Computed values

With r2SCAN+rVV10, we obtain for Cs3Mo2Br9 in R3m a V/N of 33.3 Å³ per atom. In the lab, Cs3Mo2Br9 (P63/mmc) shows a volume of 33.06 Å³/atom (diffraction).
Calculations on barium thorate in Imma with HSE yield a V/N of 18.2 Å³ per atom. Experiment gives BaThO3 (Pm-3m) a volume of 17.98 Å³/atom (diffraction).
With r²SCAN, we obtain for LiIrP2 in P63/mmc a V/N of 13.8 Å³ per atom.
With r²SCAN, we obtain for Li2PtH4 in I4/mmm a V/N of 9.6 Å³ per atom.
Calculations on KMg4Sb3 in R-3m with GGA-PBE yield a V/N of 31.1 Å³ per atom.
With r²SCAN, we obtain for SmMnSi in P4/nmm a V/N of 20.3 Å³ per atom.
Calculations on magnesium silicon nitride in R-3m with r2SCANh yield a V/N of 8.3 Å³ per atom.
With r²SCAN, we obtain for Fe2GeN3 in Cmc21 a V/N of 11.3 Å³ per atom.
With vdW-DF3-opt2, we obtain for TlYO2Br2 in P2_1/m a V/N of 23.5 Å³ per atom.
With GGA-PBE, we obtain for Ta3Co in Pm-3n a V/N of 16.4 Å³ per atom.
With GGA-PBE, we obtain for potassium hexachlorotungstate(IV) in Fm-3m a V/N of 28.3 Å³ per atom.
Calculations on Si3B2C3S2 in P3m1 with r2SCAN+rVV10 yield a V/N of 11.8 Å³ per atom.